First-principles data

compound	symmetry	case	functional	remark	result	experiment
Bi2Sb4Te9	-	sheet, +1% biaxial strain in its plane	rSCAN	-	calculated bandgap energy 0.81 eV	-
Ge₂Sb₂S₅	Cm	-2% equibiaxial strain in (001)	r²SCAN	-	calculated minimum direct band gap 0.469 eV	-
PdCoGeSi	Pm	-	GGA-PBEsol	-	crystal density 8.133 g/cm3; average nearest-neighbor distance ⟨d_NN⟩ 2.336 Å; a 5.417 Å; cell length b 3.309 Å; unit cell dimension c 6.062 Å; β angle of the conventional unit cell 90.43 deg	-
KBiO₂	R3̄m	external pressure of 7.5 GPa	PBE+D3	-	mean atomic volume 16.3 Å^3/atom	KBiO2 (C2/c) at ambient pressure: volume 18.92 Å³/atom (diffraction)
WSeTe	P63mc	-1.5% biaxial strain in the (0001) plane	GW (G0W0 from PBE)	-	calculated bandgap energy 1.03 eV	-
Mn₃Fe₃Ga₂	Amm2	-	GGA-PBEsol	-	ΔH_f -0.06 eV atom⁻¹	-
Mo₄Fe₂B	Fd3̄m	-	GGA-PBE	-	magnetic moment per atom 0.48 μ_B/atom	-
BiAlPAs	Pmm2	external pressure of 0.5 GPa	GGA-PBEsol	-	d_max from P to its first coordination shell 2.364 Å; ΔV/V_0 -0.863 %	-
HfSnO4	P21212	-	CHGNet 0.3.0 (machine-learned potential)	-	mean atomic volume 12.4 Å^3/atom	-
Zn2GeSiN4	Pc	+1% uniaxial strain along [001]	GGA-PBEsol	-	d_max from Ge to its first coordination shell 1.867 Å; mean lateral strain ε_lat -0.240 %	-
HfSe₂	P6₃/mmc	-	LDA+SOC	doubtful	density of states within about 0.2 eV of the Fermi energy 0.203 states/eV per atom	-
ScPb₂NbO₆	Pmm2	under uniaxial strain of +0.8% in the [010] direction	MACE-MPA-0 (machine-learned potential)	-	mean atomic volume 14.5 Å^3/atom	-
LiBiZr₂Se₆	Pmm2	-	DFT-LDA	doubtful: the gap is so narrow that the bands may be inverted	orientationally averaged effective hole mass (harmonic average) 0.604 m_0	-
ordered W₀.₂₅Mo₀.₇₅O₃	-	two-dimensional structure, in-plane ε_xx = ε_yy = -2%	GGA-PBE	doubtful	electron affinity 7.10 eV	-
Mn₂CoAuSb₂	R3m	-	PET-OMat-S (machine-learned potential)	-	lowest q = 0 optical phonon frequency ν_opt (minus sign if imaginary) 67.11 cm^-1	-
Ti2S3O	Amm2	+1.6% uniaxial strain along [010]	PET-OMat-S (machine-learned potential)	-	mean atomic volume 17.2 Å^3/atom	-